DFT results

1. β-Ga2O3 in C2/m: DFT-r2SCAN average volume per atom 11 Å3/atom; vs measured: volume = 10.44 Å³/atom (273 K, diffraction)
2. MgZnO2 in P-4m2, +0.8% biaxial strain in the (100) plane: DFT-r2SCAN direction-averaged hole mass mh (harmonic mean) 0.918 m₀, strain-induced change in total energy 1.016 meV per atom, avg. in-plane stress (+ = tension) 1.849 GPa